First-principles data

Experiment gives unstrained WS2 (R3m) a volume of 17.74 Å³/atom (diffraction). With GFN1-xTB (tight binding), we obtain for 3R-WS2 in R3m (-1.5% biaxial strain in the (0001) plane) a volume per atom of 16.5 Å³/atom. With optB88-vdW, we obtain for PbSnAg$_{2}$I$_{6}$ in P4/m a volume per atom of 44.1 Å³/atom. Calculations on AlCu$_{3}$Pd$_{3}$Fe in P$\bar{4}$m2 (+1.6% equibiaxial strain in (001)) with PET-OMat-S (machine-learned potential) yield a volume per atom of 13.7 Å³/atom. With GFN1-xTB (tight binding), we obtain for Ga6AsN5 in P31m (+1.6% biaxial strain in the (0001) plane) a volume per atom of 14.7 Å³/atom. With PBEsol, we obtain for AlGa$_{3}$Sc$_{3}$N$_{7}$ in Cm a volume per atom of 10.1 Å³/atom. With MACE-MPA-0+D3(BJ) (machine-learned potential), we obtain for ordered Mg$_{0.5}$Zn$_{0.5}$SnO$_{2}$ in P4/nmm (at a pressure of 4 GPa) a volume per atom of 13.7 Å³/atom. Calculations on Ag$_{6}$CSe in P$\bar{6}$m2 with PBEsol yield a volume per atom of 17.0 Å³/atom. With PBEsol, we obtain for CoMnF$_{4}$ in Cmmm (ε_[100] = +1.6%, uniaxial) a volume per atom of 12.1 Å³/atom. Calculations on Al$_{2}$FeLaO$_{6}$ in R32 with MACE-MPA-0 (machine-learned potential) (remark: not the ground state) yield a volume per atom of 10.5 Å³/atom. Calculations on ordered Hg$_{0.5}$Zn$_{0.5}$S in Cm (ε_[010] = +1.5%, uniaxial) with r²SCAN yield a volume per atom of 22.8 Å³/atom. Calculations on RuHfBa$_{2}$O$_{6}$ in Fm$\bar{3}$m (ε_[001] = +1.5%, uniaxial) with r²SCAN yield a volume per atom of 13.7 Å³/atom. Calculations on In2Ga3AlN6 in Pm (+1.5% biaxial strain in the (001) plane) with PET-OMat-S (machine-learned potential) yield a volume per atom of 13.3 Å³/atom. Calculations on Ni$_{11}$Fe$_{4}$Mn in Cm (+1.2% equibiaxial strain in (010)) with MACE-MPA-0 (machine-learned potential) yield a volume per atom of 11.4 Å³/atom. With PET-OMat-S (machine-learned potential), we obtain for Pb$_{3}$Al$_{2}$Cd$_{3}$C$_{2}$ in P$\bar{6}$m2 (at a pressure of 3 GPa) a volume per atom of 22.5 Å³/atom. With PET-OMat-S+D3(BJ) (machine-learned potential), we obtain for ordered WSe$_{1.5}$S$_{0.5}$ in Cm (+3% equibiaxial strain in (100)) a volume per atom of 20.2 Å³/atom. Calculations on ordered Ga$_{0.2}$Al$_{0.8}$Sb in Imm2 (ε_[010] = -1%, uniaxial) with PET-MAD-S 1.6 (machine-learned potential) yield a volume per atom of 29.3 Å³/atom. Measurements on Sb (Pm-3m) find a volume of 31.55 Å³/atom (diffraction). With rSCAN, we obtain for Sb in Pm$\bar{3}$m (remark: doubtful: the k-mesh, or the interpolation on it, may be too coarse) a volume per atom of 29.7 Å³/atom. Calculations on ordered SnS$_{1.5}$Se$_{0.5}$ in P3m1 (-1.5% equibiaxial strain in (11$\bar{2}$0)) with PBE+D3(BJ) yield a volume per atom of 22.9 Å³/atom. Calculations on Cs2Au2Br5Cl in Fmm2, #42 with PET-OMat-S (machine-learned potential) yield a volume per atom of 36.8 Å³/atom. With PBE, we obtain for LiSb2 in Pa-3 a volume per atom of 24.3 Å³/atom. Calculations on Cs2ClBr in P4/mmm with PBE yield a volume per atom of 39.8 Å³/atom. With r²SCAN, we obtain for Sc3AlN4 in Cmmm (-1% uniaxial strain along [001]) a volume per atom of 10.6 Å³/atom. With CHGNet 0.3.0 (machine-learned potential), we obtain for MoTiAu$_{2}$O$_{6}$ in P4/mmm a volume per atom of 12.4 Å³/atom. Calculations on ordered MgS$_{0.25}$Se$_{0.25}$Te$_{0.5}$ in Pm with PBEsol yield a volume per atom of 28.5 Å³/atom. Calculations on Ge$_{2}$SbBiTe$_{5}$ in P3m1 with rev-vdW-DF2 yield a volume per atom of 30.7 Å³/atom. Measurements on unstrained GeS (Pnma) find a volume of 20.48 Å³/atom (diffraction). Calculations on GeS in R3m (-0.75% equibiaxial strain in (0001)) with PBE yield a volume per atom of 21.0 Å³/atom. As measured, KCdF3 (Pnma) has a volume of 16.13 Å³/atom (diffraction). With BLYP, we obtain for cubic KCdF3 in Pm-3m a volume per atom of 18.3 Å³/atom. Calculations on PtFe$_{3}$Li$_{3}$O$_{8}$ in R$\bar{3}$m with PBEsol (remark: not the ground state) yield a volume per atom of 9.8 Å³/atom. With PBEsol, we obtain for Ni2OSe in R-3m a volume per atom of 11.4 Å³/atom. Experiment gives unstrained V2Zr (Fd-3m) a volume of 17.01 Å³/atom (diffraction). With PET-OMAD-S (machine-learned potential), we obtain for C15 V$_{2}$Zr (-2.4% equibiaxial strain in (001)) a volume per atom of 15.8 Å³/atom. Calculations on ordered Ga$_{0.5}$Al$_{0.5}$N in P3m1 with PET-MAD-S 1.6 (machine-learned potential) yield a volume per atom of 10.9 Å³/atom. With PBEsol, we obtain for cubic MoSrO$_{3}$ in Pm$\bar{3}$m (at a pressure of 2 GPa) a volume per atom of 12.2 Å³/atom.